Co4Ge2LaSc3Si2 in I4mm, no. 107 (-2% biaxial strain in the (001) plane) was studied in r2SCAN meta-GGA, where its strain energy Es equals 7.456 meV atom⁻¹ and its average in-plane stress (tensile positive) equals -3.947 GPa.
In experiments on C4H5BrClN3 (P-1), the volume is 11.97 Å³/atom (158 K, diffraction). C4H5BrClN3 in P-1, no. 2 was studied in HSE06+D3, where its cell volume per atom equals 12.2 Å³ per atom.
Mg2Pb4Se5Te in P-3m1, no. 164 (+2.4% biaxial strain in the (11-20) plane, other dimensions held) was studied in HSE06 hybrid DFT, where its electron band mass equals 0.26 m_0.
Al2B2Mn3 in Cmmm, no. 65 (spins ferromagnetic) was studied in r2SCAN meta-GGA, where its magnetic moment equals 0.53 μ_B/atom.
Within r2SCAN meta-GGA, C5Si3W2 in Imm2, no. 44 (-3% uniaxial strain along [010]) is found to have a cell volume per atom of 11.4 Å³ per atom.
In experiments on CdO3Sn (R-3), the band gap is 3.07 eV (ilmenite). Within HSE06 hybrid DFT, ilmenite CdO3Sn is found to have a calculated bandgap energy of 2.80 eV.
Within r2SCAN meta-GGA, Ag5Al4Mg in P4/mmm, no. 123 (remark: doubtful: it relaxed to a cell whose proportions differ from the given one's by over 8%; without LO-TO splitting) is found to have a highest optical phonon frequency at Γ of 265 cm⁻¹.
Within HSE06 hybrid DFT, Cd3Hg2Se4Te in Imm2, no. 44 is found to have a calculated direct band gap of 0.620 eV and a reciprocal of the direction-averaged inverse hole effective mass of 0.162 m_0.
Within r2SCAN meta-GGA, FInO3Se in P-1, no. 2 is found to have a lowest photon energy hν with α ≥ 10 μm⁻¹ of 4.839 eV, a reflectance R at λ = 589 nm of 9.237 %, a refractive index at a wavelength of 589 nm of 1.873, an extinction coefficient k at 589 nm of 0.000, a refractive index at a wavelength of 193 nm of 2.103 and an extinction coefficient k at 193 nm of 0.803.
Within GLLB-SC, Al6As6GaIn3Sb4 in C2, no. 5 (+2% uniaxial strain along [100]) is found to have a calculated direct band gap of 1.319 eV.
Within rSCAN, Mg2CdZnO4 in P3m1 (+2.4% biaxial strain in the (0001) plane) is found to have an electron band mass of 0.29 m_0.
Co2SnTi in P4/mmm, no. 123 (+1% biaxial strain in the (001) plane) was studied in HSE06 hybrid DFT (remark: doubtful), where its calculated bandgap energy equals 0.00 eV.
Within MACE-MPA-0 (machine-learned potential), B2Nb4SeTi in P-6m2, no. 187 is found to have an elastic stiffness coefficient c44 of 41.77 GPa, a Poisson's ratio (Voigt–Reuss–Hill average) of 0.359, a longitudinal sound velocity vl (polycrystalline) of 5.431 km/s, a transverse wave speed cT in a polycrystalline solid of 2.543 km/s and a θD from the mean sound velocity of 344.1 K.
F4Np in I41/amd, no. 141 was studied in r2SCAN meta-GGA, where its maximum local spin moment equals 2.603 μ_B.
Co2NiPd in P3m1, no. 156 was studied in DFT (PBEsol), where its B0 equals 222 GPa.
Within PET-OMat-S (machine-learned potential), Ca2CoNi3P4 in P-4m2, no. 115 is found to have an elastic stiffness coefficient c44 of 71.41 GPa, a Poisson's ratio (Voigt–Reuss–Hill average) of 0.292, a longitudinal sound velocity vl (polycrystalline) of 6.227 km/s, a transverse wave speed cT in a polycrystalline solid of 3.374 km/s and a θD from the mean sound velocity of 460.1 K.
Within HSE06 hybrid DFT, Y3CoGaS7 in P63 (no spin) is found to have a calculated bandgap energy of 0.00 eV.
CInW2 in P63/mmc, no. 194 was studied in r2SCAN meta-GGA, where its electronic DOS in a window of about ±0.2 eV centered on the Fermi energy equals 0.614 states/eV per atom.
Within TASK, AlInLa2O6 in R-3, no. 148 is found to have a calculated direct band gap of 5.889 eV.
MgTe in I4/m, no. 87 was studied in DFT (PBEsol), where its elastic stiffness coefficient c33 equals 88.35 GPa, its elastic stiffness coefficient c44 equals 6.52 GPa, its Poisson's ratio (Voigt–Reuss–Hill average) equals 0.379, its longitudinal sound velocity vl (polycrystalline) equals 3.273 km/s, its transverse wave speed cT in a polycrystalline solid equals 1.443 km/s and its θD from the mean sound velocity equals 154.5 K.
BaBiCdNa in F-43m, no. 216 was studied in HSE06 hybrid DFT, where its calculated direct band gap equals 0.654 eV.
HfTi3CN2 in P1 (-2.4% uniaxial strain along [100]) was studied in DFT (PBEsol), where its electronic DOS in a window of about ±0.4 eV centered on the Fermi energy equals 0.337 states/eV per atom, its strain energy Es equals 7.060 meV atom⁻¹ and its applied uniaxial stress (σ > 0 for tension) equals -8.400 GPa.
Within r2SCAN+SOC, Ti4VIn3 in I4/mmm (+2% uniaxial strain along [100]) is found to have a cell volume per atom of 18.0 Å³ per atom.
Within mBJ, CaO3Pd in P63/mmc, no. 194 (at 12 GPa) is found to have an electron band mass of 1.09 m_0.